B3LYP predicts that tetragonal AgGaS2 has an E_form of -0.7 eV per atom. Experimentally, it has a formation enthalpy of -302.8 kJ/mol (298 K, EMF). vdW-DF2 gives Zn2P2S6 [C2/m] an E_form of -0.4 eV per atom. revPBE predicts that B27 TiSi has a lattice parameter a of 6.573 angstrom, a b-axis length of 3.664 angstrom and a unit-cell parameter c of 5.032 angstrom. Measurements on it find a = 6.55, b = 3.64, c = 4.99 Å (published cell of synthetic TiSi, on the paper's own axes). r2SCAN+D3, with HSE06's ε∞ gives brown phase BaNd2CuO5 a total (electronic + ionic) dielectric constant of 20. Measurements on BaNd2CuO5 (P4/mbm) find a static permittivity of 22.1 (ceramic, microwave frequency). r2SCAN+D4 gives MgTe2O5 [Pbcn] an atomic volume of 14 Å3/atom. Measurements on it find a volume of 14.44 Å³/atom (295 K, diffraction). DFT (PBE) gives cubic NaClO3 a lattice parameter a of 6.707 angstrom. When it is measured, a = 6.55 Å (NaClO3 type). RPA gives C14 HfAl2 (r²SCAN-relaxed geometry) an energy of cohesion of 4.70 eV per atom. BLYP gives rock-salt SrO a clamped-ion dielectric permittivity ε(∞) of 3.66. In the lab, it shows an electronic permittivity of 3.3 (from n squared). r2SCAN+rVV10 predicts that A15 Nb3Al [Pm-3n] has an E_form of -0.2 eV per atom. Experiment gives it a formation enthalpy of -77 kJ/mol (powder, 298 K, Knudsen effusion vapour pressure). PBEsol-1/2 predicts that B1 CaTe (after r2SCAN+rVV10 structural relaxation) has a calculated smallest direct gap of 3.88 eV. rev-vdW-DF2 predicts that YCo3B2 [P6/mmm] has an atomic volume of 11 Å3/atom. Experimentally, YCo3B2 (P6/mmm) has a volume of 11.11 Å³/atom (diffraction). vdW-DF3-opt2 predicts that Ba6BiB3S12 [P21/c] has an atomic volume of 25 Å3/atom. Experimentally, it has a volume of 25.68 Å³/atom (293 K, diffraction).